When Si_O in hexagonal delafossite CuO2Sc (Si doping level: 6.25%) is calculated with DD-RSH-CAM, the computed largest energy gap near the Fermi level is 1.803 eV and the computed gap between the highest occupied and lowest unoccupied levels is 0.962 eV. In experiments on undoped CuO2Sc (phase not stated), the optical gap is 3.3 eV.
When Sb_Te (site 3 of 6) in monoclinic Cd2MgTe6Zn3 (Pm, no. 6) (1 out of 12) is calculated with DFT (PBEsol), the computed largest energy gap near the Fermi level is 0.744 eV and the computed gap between the highest occupied and lowest unoccupied levels is 0.000 eV.
We ran HSE06 hybrid DFT on neutral Va_Rb in tetragonal Br4Cl2NiRb2 (I4/mmm, no. 139) (calculated in a cell of 36 atoms) (remark: doubtful: a missing or small moment may come from starting with too little spin, or none) and found that its computed largest energy gap near the Fermi level is 0.768 eV and its computed gap between the highest occupied and lowest unoccupied levels is 0.000 eV.
We ran HSE06 hybrid DFT on tetragonal CdS2Se2Zn3 (P-4m2, no. 115) and found that its computed largest energy gap near the Fermi level is 2.402 eV and its computed gap between the highest occupied and lowest unoccupied levels is 2.402 eV.
We ran HSE06 hybrid DFT on S_O (10-fold site) in rhombohedral O4SrU (R-3m, no. 166) (S doping level: 2.08%) and found that its computed largest energy gap near the Fermi level is 3.099 eV and its computed gap between the highest occupied and lowest unoccupied levels is 3.099 eV.
We ran HSE06 hybrid DFT on a neutral Cd vacancy (site 1 of 6) in Cd3ZnS4 (P3m1) (48-atom cell) (remark: doubtful: the moment doesn't fit the electron count, so bands are partly filled on this k-mesh) and found that its computed largest energy gap near the Fermi level is 1.787 eV, its computed gap between the highest occupied and lowest unoccupied levels is 0.000 eV, its total spin moment per cell is 1 μ_B and its highest spin moment of any atom is 0.136 μ_B.
We ran HSE06 hybrid DFT on Se_As in tetragonal As2B3Sb (I-4m2, no. 119) (1 out of 10) and found that its computed largest energy gap near the Fermi level is 1.246 eV and its computed gap between the highest occupied and lowest unoccupied levels is 0.000 eV.
We ran HSE06 hybrid DFT on 2H-AlCuO2 (P63/mmc, no. 194) and found that its computed largest energy gap near the Fermi level is 3.492 eV and its computed gap between the highest occupied and lowest unoccupied levels is 3.492 eV.
When neutral Ga_i in trigonal GaIn7Se8 (P3m1, no. 156) (calculated in a cell of 48 atoms) is calculated with SCAN+rVV10, the computed largest energy gap near the Fermi level is 0.630 eV and the computed gap between the highest occupied and lowest unoccupied levels is 0.000 eV.
We ran r2SCAN+rVV10 on monoclinic At2Pb (C2/m, no. 12) and found that its computed largest energy gap near the Fermi level is 1.860 eV and its computed gap between the highest occupied and lowest unoccupied levels is 1.860 eV.
We ran r2SCAN+SOC on Pt_Cu in stannite-type Cu2HgS4Sn (1 out of 10) and found that its computed largest energy gap near the Fermi level is 0.397 eV and its computed gap between the highest occupied and lowest unoccupied levels is 0.000 eV. Experimentally, undoped Cu2HgS4Sn (I-42m) has a band gap of 0.9 eV (powder, diffuse reflectance).
We ran DD-r2SCANH on Ru substituting for Ge in In2Ge2O7 (Fd-3m) (1 in 8) and found that its computed largest energy gap near the Fermi level is 3.041 eV, its computed gap between the highest occupied and lowest unoccupied levels is 3.041 eV and its total spin moment per cell is 2 μ_B. As measured, undoped In2Ge2O7 (C2/m) has a band gap of 4.43 eV.
We ran DD-RSH-CAM on Sn_Ge (site 4 of 5) in orthorhombic Ge5Si7 (Pmm2, no. 25) (Sn doping level: 20%) and found that its computed largest energy gap near the Fermi level is 0.662 eV and its computed gap between the highest occupied and lowest unoccupied levels is 0.662 eV.
We ran HSE12 on tetragonal Br5Cs2FRe (I4mm, no. 107) (remark: not the ground state) and found that its computed largest energy gap near the Fermi level is 3.205 eV, its computed gap between the highest occupied and lowest unoccupied levels is 3.205 eV and its highest spin moment of any atom is 2.732 μ_B.
We ran DFT (PBEsol) on Mn_Cd (site 4 of 5) in triclinic Cd5HgTe6 (P1, no. 1) (1 out of 10) and found that its computed largest energy gap near the Fermi level is 0.255 eV and its computed gap between the highest occupied and lowest unoccupied levels is 0.255 eV.
When tetragonal Se4SnTl2Zn (I-42m, no. 121) is calculated with r2SCAN50, the computed largest energy gap near the Fermi level is 3.083 eV and the computed gap between the highest occupied and lowest unoccupied levels is 3.083 eV.
When a neutral Ge vacancy in VGeO4 (I-4) (30-atom cell) is calculated with DFT (PBEsol), the computed largest energy gap near the Fermi level is 2.891 eV and the computed gap between the highest occupied and lowest unoccupied levels is 0.400 eV.
When Cd_Ge (site 2 of 3) in CaGeO3 wollastonite (1 out of 6) is calculated with r2SCAN0 (remark: doubtful), the computed largest energy gap near the Fermi level is 3.564 eV.
We ran HISS on orthorhombic H4Mg2Ru (Cmcm, no. 63) and found that its computed largest energy gap near the Fermi level is 1.921 eV and its computed gap between the highest occupied and lowest unoccupied levels is 1.921 eV.
When trigonal B2BiFO4 (P32, no. 145) is calculated with AM05, the computed largest energy gap near the Fermi level is 4.348 eV and the computed gap between the highest occupied and lowest unoccupied levels is 4.348 eV. As measured, it has a band gap of 4.43 eV (powder, 295 K, UV-Vis diffuse reflectance).
When neutral Hg_i in monoclinic CdHg2Te6Zn3 (Cm, no. 8) (calculated in a cell of 36 atoms) is calculated with HSE06 hybrid DFT, the computed largest energy gap near the Fermi level is 0.777 eV and the computed gap between the highest occupied and lowest unoccupied levels is 0.777 eV.
When tetragonal CuN2P (I-42d, no. 122) is calculated with PBEsol+U+SOC, the computed largest energy gap near the Fermi level is 2.226 eV and the computed gap between the highest occupied and lowest unoccupied levels is 2.226 eV.
We ran r2SCAN+D3(BJ) on orthorhombic Ca2HfO4 (Pbam, no. 55) and found that its computed largest energy gap near the Fermi level is 4.378 eV and its computed gap between the highest occupied and lowest unoccupied levels is 4.378 eV.
When vanadium substituting for Sn in cubic Gd2O7Sn2 (Fd-3m, no. 227) (1 out of 8) is calculated with HSE06 hybrid DFT (remark: doubtful), the computed largest energy gap near the Fermi level is 3.265 eV. As measured, undoped Gd2O7Sn2 (Fd-3m) has a band gap of 4.9 eV (experimental value quoted from Pei et al.).